First-principles data

Ba₄Mn₈O₂₇Sr₅Ti (space group R3m, #160) | r2SCAN meta-GGA | net magnetic moment μ 0.00 Bohr magnetons per atom
Ir₃P₂SiZr₃ (space group Pnma, #62) | r2SCAN meta-GGA | bulk elastic modulus 226 GPa
N₈Si₅Sr₂ (space group Cc, #9) | HSE06 hybrid DFT | calculated smallest direct gap 4.85 eV; vs expt.: N8Si5Sr2 (Pmn21): optical gap = 4.68 eV (at an unstated temperature, by diffuse reflection, on a powder)
MgHg4SeS4 (space group P1) | r²SCAN+rVV10 | cell volume per atom 25.6 Å3/atom
1T-CCl₂Sc₂, Hᵢ center | the study of a defect (r²SCAN+rVV10, against HSE06's band edges) | ΔEf of the defect at midgap under optimal growth conditions for its formation 0.31 eV
MnHPO₃·H₂O (space group Cc, #9) | r²SCAN+U+rVV10 | cell volume per atom 10.2 Å3/atom
BiClHgO₂ (space group P2₁/m, #11) | r²SCAN+D4 | ρ_calc 8.13 g/cm^3
Ba₉O₂₇W₇ (space group R3̄m, #166) | r2SCAN meta-GGA | shear modulus 69 GPa | Young's modulus E 175 GPa